First-principles data

## BaPbSn2O6 (Amm2)
DFT (PBE) results
remark: doubtful
hole effective mass mh* harmonically averaged over directions: 1.413 m_0

## Fe₃PdNi₂ (C2/m, no. 12), (001) plane strained biaxially by +2%
DFT (PBEsol) results
N(E) within ~0.2 eV of EF: 0.852 states/eV per atom
spin polarisation of the electronic states near the Fermi level: -60.98 %
maximum local spin moment: 2.771 Bohr magnetons
strain energy: 8.695 meV per atom
direction-averaged in-plane stress σip (positive for tension): 5.931 GPa

## W₂MoGeSi₅ (Fmm2, no. 42), (001) plane strained biaxially by +1.6%
DFT-LDA results
atomic volume: 14 Å3/atom

## Sn (P6₃/mmc, no. 194)
GFN1-xTB (tight binding) results
atomic volume: 34 Å3/atom
experimental value: Sn (I41/amd): volume 27.05 Å³/atom (diffraction)